Calculated properties

LDA gives GaAl2PAs2 (P3m1) (at 1 GPa) a volume of 21 Å³ per atom. r2SCAN gives CsKLi2ZrSe4 (P2) (-2% uniaxial strain along [100]) (remark: without LO-TO splitting) a highest zone-center phonon frequency of 421 cm⁻¹. PBEsol predicts that tetragonal TaRu2Pt (I-4m2) has a lowest optical phonon at the zone centre (negative if imaginary) of 129.8 cm⁻¹, a resistivity from phonons at 300 K (in the basal plane) of 17.08 μΩ cm, a resistivity from phonons at 300 K (along c) of 19.51 μΩ cm, an electron-phonon coupling constant λ of 0.335 and an electrons' mean free path at 300 K of 7.508 nm. r2SCAN+D3(BJ) predicts that rhombohedral Sb2Te3 (-0.8% uniaxial strain along [1-100]) has a mean transverse strain of 0.266 %. r2SCAN gives Sc2Pd4ZnGa (P4/mmm) a calculated band gap of 0.0 eV. r2SCAN predicts that fluorite-type CrO2 (Fm-3m) (remark: without LO-TO splitting) has a highest zone-center phonon frequency of 630 cm⁻¹. As measured, CrO2 (P42/mnm) has a highest zone-centre phonon of 682 cm⁻¹ (polarized Raman spectroscopy). HSE06 predicts that tetragonal La2Mn2O3Te2 (I4/mmm) (-1.6% biaxial strain in the (100) plane) has a net magnetic moment of 0.0 μB per atom. PBEsol gives corundum-type In2S3 (+4.5% shear strain between [0001] and [1-100]) (remark: without LO-TO splitting) a highest zone-center phonon frequency of 345 cm⁻¹. Measurements on unstrained In2S3 (beta, I41/amd) find a highest zone-centre phonon of 368 cm⁻¹ (300 K, Raman). vdW-DF2 predicts that trigonal NbSnS2Se2 (P-3m1) (remark: without LO-TO splitting) has a highest zone-center phonon frequency of 314 cm⁻¹. r2SCAN predicts that trigonal Hf2Ti2As (P-3m1) has a lowest optical phonon at the zone centre (negative if imaginary) of 78.28 cm⁻¹. MACE-MPA-0 (machine-learned potential) gives CaCu2Sn2 (C2/m) (-0.5% uniaxial strain along [001]) (remark: without LO-TO splitting) a highest zone-center phonon frequency of 197 cm⁻¹. MACE-MPA-0 (machine-learned potential) gives CuPt-ordered InAlP2 (R3m) (+2% uniaxial strain along [0001]) an energy relative to the unstrained cell of 3.814 meV/atom and a uniaxial stress, positive in tension of 2.597 GPa. PBEsol gives hexagonal La3CuAl3Si2 (P-62m) a lowest optical phonon at the zone centre (negative if imaginary) of 81.35 cm⁻¹, a resistivity from phonons at 300 K (in the basal plane) of 75.71 μΩ cm, a resistivity from phonons at 300 K (along c) of 120.7 μΩ cm, an electron-phonon coupling constant λ of 0.692 and an electrons' mean free path at 300 K of 3.192 nm. PBEsol predicts that monoclinic Rb2AcBiS4 (P2/m) (at 2 GPa) has a lowest optical phonon at the zone centre (negative if imaginary) of 39.76 cm⁻¹, a mean electronic relative permittivity of 5.931 and a long-wavelength refractive index (mean over directions) of 2.435. r2SCAN gives rhombohedral ordered ZnGa1.5Al0.5O4 (R-3m) a formation energy of -2.2 eV per atom. PBEsol gives trigonal ordered Mg0.5Cd0.5S0.5Se0.5 (P3m1) (at 8 GPa) (remark: without LO-TO splitting) a highest zone-center phonon frequency of 394 cm⁻¹.